TlNa₇Cl₈ (space group P4/mmm) | HSE | theoretical band gap with spin-orbit coupling 2.86 eV
Ta₃LaO₉ (space group Pmma) | HSE | theoretical band gap with spin-orbit coupling 3.80 eV [experiment: Ta3LaO9 (perovskite): band gap = 3.87 eV]
WTa₂PdBi₁₂O₂₈ (space group P1) | HSE | theoretical band gap with spin-orbit coupling 1.94 eV | density 9.14 g/cm³ | energy above competing phases 39 meV/atom
AlGa₈Be₆Si₆B₃N₂₄ (space group P1) | HSEsol | theoretical band gap with spin-orbit coupling 5.90 eV | density 4.62 g/cm³ | energy above competing phases 80 meV/atom
In7AlAs8 (space group P213) | HSE | theoretical band gap with spin-orbit coupling 0.60 eV
Nb₄Zr₄CuLi₁₁Te₈O₄₈ (space group P1) | r2SCANh | theoretical band gap with spin-orbit coupling 1.64 eV
Zn₁₂CuTlS₁₄ (space group R3) | r2SCANh | theoretical band gap with spin-orbit coupling 1.63 eV | density 4.47 g/cm³ | energy above competing phases 16 meV/atom
Ta₁₂Lu₄O₃₅S (space group P1) | r2SCANh | theoretical band gap with spin-orbit coupling 3.23 eV | energy above competing phases 37 meV/atom
Ta5NbIr4Pt2Al4Sb2 (space group C2) | HSE | theoretical band gap with spin-orbit coupling 0.71 eV
SrGe₃SiO₉ (space group P3) | HSE | theoretical band gap with spin-orbit coupling 5.33 eV | energy above competing phases 13 meV/atom
Bi₄LaCs₅Te₁₀ (space group Cmcm) | HSE | theoretical band gap with spin-orbit coupling 1.29 eV
Ir₁₁GaAg₁₂S₂₄ (space group P3̄m1) | r2SCANh | theoretical band gap with spin-orbit coupling 1.88 eV | density 7.50 g/cm³ | energy above competing phases 4 meV/atom
Co₄NaGeO₁₀ (space group C2/m) | r²SCAN | theoretical band gap with spin-orbit coupling 0.20 eV
β-GaS (space group P6₃/mmc) | HSE | theoretical band gap with spin-orbit coupling 2.67 eV [experiment: band gap = 2.59 eV (beta polytype, hexagonal, 77 K)]
AgSc₁₅O₄₀Se₈ (space group P1) | HSE | theoretical band gap with spin-orbit coupling 2.13 eV
Hf₃₁PdO₆₄ (space group Cmm2) | HSE | theoretical band gap with spin-orbit coupling 3.53 eV